Simulation summary

Q: What does anisotropic Eliashberg theory in r²SCAN give for monoclinic Ba₃Sn₂N₂ (P2₁/m, no. 11)?
A: The T_c (anisotropic Eliashberg, r2SCAN) is 0.0 K.

Task: estimate the DFT-r2SCAN result for orthorhombic Tb₃Co₂Ge₃ (Cmcm, no. 63).
Answer: lowest mode Grüneisen parameter among Γ-point phonons above 50 cm⁻¹ 0.81, mode Grüneisen parameter of the highest-frequency zone-center phonon 1.29, pressure coefficient dν/dP of the highest optical mode at Γ 3.47 cm⁻¹ per GPa, highest Γ-point phonon frequency without LO–TO splitting 263 cm^-1, dω/dP of the highest Raman-active mode 3.47 cm⁻¹ per GPa and B (hydrostatic compression) 98 GPa

Q: What does DFT-r2SCAN give for orthorhombic LaNi₂Zn₅ (Immm, no. 71)?
A: The net magnetization is 0.0 μB/atom.

Task: estimate the DFT-PBEsol result for the (103) surface plane of tetragonal CaY₂O₂ (I4/mmm, no. 139).
Answer: γ_surf 0.7 J/m^2

Q: What does DFT-r2SCAN give for the (101̄1) surface plane of trigonal Ba₃Si₆O₁₂N₂ (P3̄, no. 147)?
A: The γ_surf is 1.2 J/m^2.

Task: estimate the r²SCAN+U result for orthorhombic LiLa₄NiO₈ (Cmmm, no. 65).
Answer: E_form -3.2 eV/atom

Q: What does BSE on r²SCAN give for rhombohedral Cu₃TaSe₃S (R3m, no. 160)?
A: The sulfur K-edge XANES linear dichroic signal is 0.28 Mb and the energy of the first S K-edge peak below the conduction band minimum (BSE) is 0.9 eV.

Q: What does r²SCAN+rVV10 give for hexagonal Sb2Te (P-3m1)?
A: The D_calc is 6.46 g/cm3, the ΔE vs. competing phases is 6 meV/atom, the cohesion energy is 2.77 eV/atom and the total density of states (TDOS) at E_F is 0.05 per eV per atom.

Q: What does r²SCAN+rVV10 give for rhombohedral BaBi₃O₆ (R3̄, no. 148)?
A: The E_form is -1.6 eV/atom.

Q: What does DFT-r2SCAN give for tetragonal La₂Ni₄ZnSi₃ (P4̄m2, no. 115)?
A: The modulus of rigidity (G) is 45 GPa and the elastic modulus is 121 GPa.

Task: estimate the r²SCAN+rVV10 result for the (201̄) surface plane of monoclinic Nb₂PtTe₆ (C2/m, no. 12).
Answer: work function Φ 4.8 eV

Task: estimate the phonons alone in r²SCAN, at 300 K result for La4B2N5 (C2/m).
Answer: electron λ_mfp (300 K, r2SCAN, any SOC correction applied) 10.0 nm and ρ_ph(300 K) 57.64 uOhm cm

Q: What does r²SCAN+rVV10 give for orthorhombic SrBiO₂Cl (Cmcm, no. 63)?
A: The bulk modulus is 50 GPa.

Task: estimate the revTPSS result for orthorhombic Ca₂Ag₅ (Ibam, no. 72).
Answer: E_form -0.2 eV/atom

Experiment gives CuGaS2 (I-42d) a thermal conductivity of 9.3 W/(m K) (295 K).
Q: What does Boltzmann equation in r²SCAN give for CuAu-type copper gallium disulfide?
A: The coherence fraction κ_C/(κ_P + κ_C) at 300 K from r2SCAN BTE calculations is 0.67 %, the κ_L,max/κ_L,min at 300 K (r2SCAN, BTE) is 1.24, the lattice contribution to the thermal conductivity along the least conducting axis at 300 K, calculated by solving the BTE with the r²SCAN functional is 10.78 W m-1 K-1, the average phonon linewidth-to-frequency ratio at 300 K from the Boltzmann transport equation with r2SCAN is 2.12 % and the mean κ_lat at T = 300 K obtained by solving the phonon Boltzmann equation with r2SCAN force constants is 12.47 W m-1 K-1.

Q: What does r²SCAN, of the electrons alone, at long wavelengths give for hexagonal K₆PbSe₄ (P6₃mc, no. 186)?
A: The linear birefringence is 0.013 and the refraction index is 1.987.

Q: What does DFT-r2SCAN give for the (113) surface plane of tetragonal TiMo₇ (P4/mmm, no. 123)?
A: The work function Φ is 4.2 eV.

Q: What does DFT-r2SCAN give for rhombohedral Fe₃GaAl (R3̄m, no. 166)?
A: The D_calc is 6.43 g/cm3, the ΔE vs. competing phases is 110 meV/atom, the cohesion energy is 4.16 eV/atom and the total density of states (TDOS) at E_F is 0.47 per eV per atom.

Task: estimate the r²SCAN, intrinsic part, bands filled at 300 K result for cubic Ca₃Rh₄Sn₄ (I4̄3m, no. 217).
Answer: collinear spin Hall conductivity from r2SCAN with spins parallel to the spin current 0 ħ/e S/cm and spin Hall conductivity σ_SH from the r2SCAN meta-GGA 332 ħ/e S/cm

Task: estimate the DFT-r2SCAN result for the (110) surface plane of cubic TiW₂Re (F4̄3m, no. 216).
Answer: γ_surf 3.3 J/m^2

Q: What does an index that was given by hand give for rhombohedral HgGaSbTe (R3m, no. 160) (gap: HSE06, wavelength: 365, period: 100, width: 30, height: 150) (remark: with an index that was given by hand)?
A: The wire-grid polarizer extinction ratio at 365 nm is 28.5 dB, the thin-film refractive index (n) at λ = 365 nm is 3.47 and the thin-film extinction coefficient (k) at λ = 365 nm is 1.63.

Task: estimate the DFT-r2SCAN result for the (111) surface of TiCuGa2 (P4/mmm).
Answer: work function Φ 4.3 eV

Q: What does DFT-r2SCAN give for orthorhombic La₂AgZn₃ (Fmmm, no. 69)?
A: The net magnetization is 0.0 μB/atom.

Task: estimate the perturbation theory (r²SCAN) result for tetragonal BaSr₃Bi₂O (I4mm, no. 107) (temperature: 600, bands: hse06, carriers: electrons, doping: 19).
Answer: high-frequency dielectric constant used as input to AMSET 8.2